Computed values

Formula; Space group; Case; Functional; Remark; Result; lab value
Sn₄AgAuNi₄; Pm, monoclinic; -; SevenNet-l3i5 (machine-learned potential); -; "polycrystalline shear modulus in the Voigt-Reuss-Hill approximation 22.92 GPa; aggregate Young's modulus Y (VRH) 63.94 GPa; ν_VRH 0.395; aggregate compressional wave velocity VP 3.697 km s⁻¹; transverse acoustic velocity vT in polycrystalline form 1.539 km s⁻¹; elastic-constant Debye temperature TD 200.0 K"; -
SnSi3O8; Fmm2; at 1 GPa; DFT (PBE); -; "longest O bond length in the first coordination shell 1.639 Å; volumetric strain -1.050 %"; -
Ga₄Zn₄NiNd₂; P4/mmm, tetragonal; -; DFT (PBE); -; ΔEf -0.35 eV per atom; -
LiNaI₆O₁₆; P-4, tetragonal; -0.8% biaxial strain in the (100) plane; DFT (PBE); doubtful: the cells may differ in a second way, such as a distortion that only some of them made, so their differences needn't come from the stated change; "crystal density 4.391 g/cc; mean nearest-neighbour distance 1.888 Å; min. Li–1NN distance 2.173 Å; longest Li bond length in the first coordination shell 2.196 Å; lattice strain Δd/d0 of the (100) planes 1.979 %"; -
Sn3GeO4; Cm; -; DFT-LDA; -; theoretical energy gap 1.15 eV; -
AgGeN; P6₃mc, hexagonal; -; MS2; doubtful: it includes the strain energy of another functional's geometry; ΔEf 0.25 eV per atom; -
Mg₂SSe; P3m1, trigonal; -; LAK; -; V/N 24.5 Å^3/atom; -
Cr₃CuYO₈; P3m1, trigonal; -; PBE+U; -; "length of lattice vector a 5.934 Å; cell parameter along the c axis 5.075 Å"; -
IrRuNa₄O₆; C2, monoclinic; at 6 GPa; PBE0@PBE; -; maximum site-projected spin moment 1.509 μB; -
Al₃LuLa₂O₉; Cmmm, orthorhombic; at 2.5 GPa; HSE06@PBE; -; theoretical Eg (direct) 5.364 eV; -
B₂AlAsSb₂; P3m1, trigonal; -; DFT (PBE); -; electron band mass 0.32 m_0; -
Pb₂SSe; R-3m, rhombohedral; +4.5% biaxial strain in the (0001) plane; DFT (PBE); doubtful: the gap is so narrow that the bands may be crossed or inverted; theoretical Eg (direct) 0.513 eV; unstrained PbS0.5Se0.5 (alloy, Fm-3m): band gap = 0.33 eV (300 K)
TiSn₄S₂Se₈; P-3m1, trigonal; at 6 GPa; rev-vdW-DF2; -; theoretical energy gap 0.00 eV; -
MoTi; Cmmm, orthorhombic; -; optB88-vdW; -; ΔEf -0.11 eV per atom; -
Sc2InGaO6; P-3m1; -; DFT (PBEsol); -; theoretical Eg (direct) 2.122 eV; -
BAlAsSb; Pm, monoclinic; -; WC; -; theoretical energy gap 0.00 eV; -